| Formula | Symmetry | Case | measured | Functional | Result |
|---|---|---|---|---|---|
| La2PtP2 | P63/mmc | on the lattice of La2PtAs2 | - | PBEsol | density of states within about 0.2 eV of the Fermi level 0.203 states/eV per atom |
| RbKCuAs | P21/m | - | - | PBEsol | theoretical smallest direct gap 1.094 eV |
| Sc4Zr2Al2SiC | I4/mmm | -2.4% uniaxial strain along [100] | - | PET-OMat-S (machine-learned potential) | energy relative to the unstrained cell 4.464 meV/atom; uniaxial stress, positive in tension -2.870 GPa |
| YGaN2 | P3m1 | - | - | r2SCAN | density 5.247 g/cm³; mean distance to the nearest neighbour 2.048 Å; lattice constant a 3.491 Å; lattice constant c 11.20 Å; mean distance from the Y site to its 4 nearest neighbours 2.211 Å |
| SrVO2H | P4/mmm | - | - | r2SCAN | volume 11.4 Å³ per atom |
| In2BPAs2 | Pm | - | - | r2SCAN | reflectance at 589 nm 38.89 %; refractive index at 589 nm 3.853; extinction coefficient at 589 nm 1.292; refractive index at 193 nm 1.413; extinction coefficient at 193 nm 2.431 |
| Y2CuAgSe4 | C2/m | C2/m ordering, 0% unlike pairs | - | MACE-MPA-0 (machine-learned potential) | volume 25.3 Å³ per atom |
| UAgSb2 | P4/nmm | - | - | PET-OMat-S (machine-learned potential) | bulk modulus 70 GPa |
| Sc4As3 | R-3m | at 4 GPa | - | PBEsol | theoretical band gap 0.00 eV |
| Ca2PtNi3P4 | P-4m2 | - | - | PET-OMat-S (machine-learned potential) | volume 15.2 Å³ per atom |
| Pu2C3-type yttrium sesquicarbide | - | [001] axis strained by +2.4%, remaining dimensions unchanged | - | r2SCAN | mean distance to the nearest neighbour 1.801 Å; shortest distance from C to its first shell of neighbours 1.330 Å; longest distance from C to its first shell of neighbours 1.340 Å |
| Na2UF6 | P321 | - | - | SevenNet-0 (machine-learned potential) | elastic constant C44 21.98 GPa; Poisson's ratio (Hill average) 0.283; longitudinal speed of sound in a polycrystal 3.608 km/s; transverse speed of sound in a polycrystal 1.984 km/s; elastic Debye temperature 278.1 K |
| C2H6N10S2 | P-1 | - | - | r2SCAN | hole mass (harmonic mean over directions) 1.542 m_e |
| NiAu3In | I4mm | at 20 GPa | - | r2SCAN | change in volume -10.37 % |
| Ti2W7 | P-3m1 | - | - | r2SCAN | lattice constant a 4.486 Å; lattice constant c 8.193 Å; density 16.08 g/cm³; mean distance to the nearest neighbour 2.697 Å; shortest distance from Ti to its first shell of neighbours 2.731 Å; longest distance from Ti to its first shell of neighbours 3.159 Å |
| RbAgF3 | I4/mcm | - | a = 6.335, c = 8.44 Å (diffraction) | PBEsol | lattice constant a 6.134 Å; lattice constant c 8.657 Å; density 5.104 g/cm³; mean distance to the nearest neighbour 2.326 Å |